Calculated properties

| formula | space group | case | functional | remark | result | experimental value |
|---|---|---|---|---|---|---|
| Cs2O5S2 | P1, triclinic | - | r²SCAN | - | V/N 23.4 Å³/atom | - |
| MgO3Zn2 | P3m1, trigonal | +2% biaxial strain in the (0001) plane | LDA (VWN) | - | calculated lowest direct bandgap 1.215 eV | MgO3Zn2 (alloy, P63mc): band gap = 3.99 eV (film, optical transmission) |
| Cd2S4Se3Zn5 | R3m, rhombohedral | - | PET-OMAD-S (machine-learned potential) | - | V/N 22.1 Å³/atom | - |
| InNb2O8Sc | P2, monoclinic | - | r²SCAN | - | crystallographic density Dx 5.502 g/cm3; average distance from each atom to its closest neighbor 1.948 Å; lattice parameter along the a axis 4.849 Å; unit cell dimension b 5.749 Å; c 5.128 Å; conventional-cell β 91.05 deg | - |
| Nb2Si2TiZr | P4mm, tetragonal | - | WC | doubtful: it includes the strain energy of another functional's geometry | E_f -0.67 eV atom⁻¹ | - |
| GaAlN2 | R-3m | - | B1WC | - | calculated lowest direct bandgap 3.854 eV | - |
| Cd3Hg2Te5 | Imm2, orthorhombic | - | r²SCAN | - | calculated lowest direct bandgap 0.401 eV | - |
| Nb2Ru | P-3m1, trigonal | - | MACE-MPA-0 (machine-learned potential) | - | V/N 16.6 Å³/atom | - |
| IrPdTi6 | I4/mmm, tetragonal | - | MS-B86bl | - | E_f -0.43 eV atom⁻¹ | - |
| CuV3 | Pm-3n, cubic | - | LDA | - | calculated band gap 0.00 eV | - |
| Cu2Mg3Rh | P4/mmm, tetragonal | - | optB88-vdW | - | density of states N(E) averaged over approximately EF ± 0.2 eV 0.335 states/eV per atom | - |
| MoTe2 | P-6m2, hexagonal | - | CAM-B3LYP | - | calculated lowest direct bandgap 3.689 eV | MoTe2 (P63/mmc): smallest direct gap = 1.03 eV (room-temperature photoluminescence) |
| Al4CaO8Sr | Pm, monoclinic | - | GGA-PBEsol | - | E_f -3.09 eV atom⁻¹ | - |
| In2Rh | Fm-3m, cubic | on the lattice of AuIn2 | HSE06 | - | density of states N(E) averaged over approximately EF ± 0.2 eV 0.483 states/eV per atom; average Fermi velocity 9.558 10⁵ m/s | - |
| Zr4N | Cmmm | - | HSE06 | - | V/N 19.5 Å³/atom | - |
| PdRb2Se2 | Immm, orthorhombic | on the lattice of Cs2PdSe2 | GGA-PBEsol | without LO-TO splitting | highest-frequency Γ mode without LO–TO splitting 226 cm⁻¹ | - |
| AgAu2In6Ni3 | R-3, rhombohedral | +1.5% biaxial strain in the (0001) plane | GGA-PBEsol | - | density of states N(E) averaged over approximately EF ± 0.4 eV 0.463 states/eV per atom; strain energy Es 4.072 meV/atom; ⟨σ∥⟩ (tension positive) 2.232 GPa | - |
| Cu2GeHgSSeTe2 | Cm, monoclinic | on the lattice of Cu2HgSiSTe2Se | MS-PBEl | - | density of states N(E) averaged over approximately EF ± 0.2 eV 0.075 states/eV per atom | - |
| Cr3N | P6322, hexagonal | -1.5% biaxial strain in the (0001) plane | HSE12s | - | density of states N(E) averaged over approximately EF ± 0.2 eV 0.637 states/eV per atom; strain energy Es 8.033 meV/atom; ⟨σ∥⟩ (tension positive) -8.950 GPa | - |
| FeRbSe2 | I-4m2, tetragonal | - | HSE06 | not the ground state; doubtful: it relaxed to a cell whose proportions differ from the given one's by over 8% | magnetic moment per atom 1.25 Bohr magnetons per atom | - |
| Cr3In2Mn | P4mm, tetragonal | - | MACE-MPA-0 (machine-learned potential) | - | elastic stiffness coefficient c44 77.43 GPa; Poisson's ratio (Hill) 0.221; polycrystalline longitudinal elastic wave velocity vl 4.604 km/s; transverse acoustic velocity vT in polycrystalline form 2.756 km/s; θD from elastic constants 363.9 K | - |
| LT-Mo2O8Zr | - | +1% uniaxial strain along [010] | GGA-PBEsol | - | calculated lowest direct bandgap 3.326 eV | - |
| Cu2FePt | P4/mmm, tetragonal | - | LDA | - | density of states N(E) averaged over approximately EF ± 0.4 eV 1.000 states/eV per atom; spin polarization near EF -69.69 %; largest atomic spin magnetic moment 2.873 μ_B | - |
| CuSnZr | P63/mmc, hexagonal | - | r²SCAN | - | crystallographic density Dx 8.135 g/cm3; average distance from each atom to its closest neighbor 2.729 Å; lattice parameter along the a axis 4.455 Å; c 6.496 Å; shortest distance between tin and a neighbouring atom 2.572 Å | - |
| Cd3HgSTe3 | Amm2, orthorhombic | - | Stillinger-Weber (force field) | - | shear modulus (VRH average) 20.51 GPa; Young's modulus (Voigt–Reuss–Hill average) 53.66 GPa; Poisson's ratio (Hill) 0.308; polycrystalline longitudinal elastic wave velocity vl 3.430 km/s; transverse acoustic velocity vT in polycrystalline form 1.807 km/s; θD from elastic constants 190.5 K | - |
| GeSi3 | P2/m | - | TPSS | - | V/N 21.0 Å³/atom | - |
| CoGaNi2 | P4/mmm, tetragonal | -3% uniaxial strain along [001], other dimensions held | r²SCAN+rVV10 | - | density of states N(E) averaged over approximately EF ± 0.2 eV 0.575 states/eV per atom; average Fermi velocity 2.935 10⁵ m/s; spin polarization near EF -64.41 %; largest atomic spin magnetic moment 1.763 μ_B; strain energy Es 9.047 meV/atom; uniaxial stress σ (positive in tension) -8.825 GPa | - |
| Al3Co4Si | Im-3m, cubic | - | LDA | doubtful: it includes the strain energy of another functional's geometry | E_f -0.67 eV atom⁻¹ | - |
| C5Ge11 | P3m1, trigonal | - | r²SCAN | - | V/N 17.3 Å³/atom | - |
| AlGa2In2N5 | I-4m2, tetragonal | - | PET-OMat-S (machine-learned potential) | - | V/N 13.1 Å³/atom | - |
| Cd2PbSSeTe | I4mm, tetragonal | - | revTPSS | - | E_f -0.42 eV atom⁻¹ | - |
| Pb3Si | Pmma | - | HSE06 | without LO-TO splitting | highest-frequency Γ mode without LO–TO splitting 280 cm⁻¹ | - |